When Rb3Co2F7 in I4/mmm is calculated with r2SCAN+U, the mean atomic volume is 15.6 A^3/atom.

When C9H9Br3N2O3 in P-1 is calculated with r2SCAN+rVV10, the mean atomic volume is 11.7 A^3/atom.

We ran r2SCAN meta-GGA on YRh2Ir in R-3m and found that its mean atomic volume is 17.3 A^3/atom.

When Au6Ga in R-3 is calculated with r2SCAN meta-GGA, the mean atomic volume is 17.4 A^3/atom.

We ran r2SCAN meta-GGA on La6FeSn2 in Fm-3m and found that its mean atomic volume is 30.9 A^3/atom.

We ran r2SCAN meta-GGA on CeTiGe in I4/mmm and found that its mean atomic volume is 22.9 A^3/atom.

When Zr3NbV8 in R3m is calculated with r2SCAN meta-GGA, the mean atomic volume is 16.5 A^3/atom.

We ran r2SCAN meta-GGA on W3MnB3 in Cmcm and found that its mean atomic volume is 10.4 A^3/atom.

When La5Pt6In11 in Cmmm is calculated with r2SCAN meta-GGA, the mean atomic volume is 23.6 A^3/atom.

When C10H10Fe2O6Se2Sn in P-1 is calculated with r2SCAN+rVV10, the mean atomic volume is 13.0 A^3/atom.

We ran r2SCAN+rVV10 on C18H28MnN6O2S2 in P-1 and found that its mean atomic volume is 9.6 A^3/atom.

When Rb3Cr2NpSe6 in C2/m is calculated with r2SCAN+rVV10, the mean atomic volume is 26.8 A^3/atom.

We ran r2SCAN meta-GGA on Pd8AlSi2 in C2/m and found that its mean atomic volume is 14.5 A^3/atom.

When Rb2PbHfS4 in C2/c is calculated with r2SCAN+rVV10, the mean atomic volume is 26.5 A^3/atom.

We ran r2SCAN meta-GGA on Sr2Ca6IrPd in Fm-3m and found that its mean atomic volume is 37.1 A^3/atom.

When NaTlCdTe2 in C2/m is calculated with r2SCAN+rVV10, the mean atomic volume is 32.9 A^3/atom.

We ran r2SCAN meta-GGA on La2ScRh4P3 in P-4m2 and found that its mean atomic volume is 17.7 A^3/atom.

We ran r2SCAN meta-GGA on Sr5Al2Si2N8 in Pbcn and found that its mean atomic volume is 14.4 A^3/atom.

We ran r2SCAN meta-GGA on Cm2Sn2O7 in Fd-3m and found that its mean atomic volume is 13.5 A^3/atom.

We ran r2SCAN meta-GGA on Sr2Ag4Zn3Ga in P-4m2 and found that its mean atomic volume is 21.8 A^3/atom.

We ran r2SCAN meta-GGA on Mg2Pd5Pt in Pbam and found that its mean atomic volume is 15.2 A^3/atom.

When ordered Ba0.25Ca0.75Al2 in R3m is calculated with r2SCAN meta-GGA, the mean atomic volume is 22.4 A^3/atom.

When LiMg2Tl in Fm-3m is calculated with r2SCAN meta-GGA, the mean atomic volume is 20.6 A^3/atom. In experiments on it, the volume is 19.97 Å³/atom (diffraction).

We ran r2SCAN meta-GGA on Zr2TaRh3 in Immm and found that its mean atomic volume is 17.6 A^3/atom.